Simulation summary

With DFT-r2SCAN, we obtain for Fe5Si3 (Cmmm) a volume of 10.4 Å³/atom. As measured, Fe5Si3 (P63/mcm) has a volume of 11.58 Å³/atom (diffraction). With r2SCAN+rVV10, we obtain for the (11-23) surface of CsRb2TlAt4 (R-3m) a surface energy of 0.24 J/m2. Calculations on LaHfNbO5 (Pbca) with r2SCAN+rVV10 yield a net moment of 0.00 μB/atom. With r2SCAN+U, we obtain for Mg7Fe22O40 (Cm) an energy of formation of -1.93 eV/atom. Calculations on In2TeS4 (I4/m) with r2SCAN+rVV10 yield a net moment of 0.00 μB/atom. With r2SCAN+U+rVV10, we obtain for Co2Sb2O5 (P21/c) a volume of 13.2 Å³/atom. With DFT-r2SCAN, we obtain for La4Zn5P (Pmmn) an energy of formation of -0.63 eV/atom. Calculations on Fe3GaGe2 (P6/mmm) with DFT-r2SCAN yield a shear modulus of 78 GPa and a Young's modulus of 194 GPa. Calculations on K2NbAs2 (Ibam) with DFT-r2SCAN (remark: the magnetic order is undecided) yield a largest atomic moment of 0.65 μB, a magnetisation of 0.00 T and a lead of parallel spins over the best other order of -0.5 meV per magnetic atom. Calculations on the (001) surface of AgIn(SeO4)2 (C2/m) with DFT-r2SCAN yield an ionization energy of 6.12 eV. With DFT-r2SCAN, we obtain for Ga7C (P2/m) a net moment of 0.00 μB/atom. Calculations on YFeAsO6 (P42/mmc) with r2SCAN+U+rVV10 yield a net moment of 0.00 μB/atom.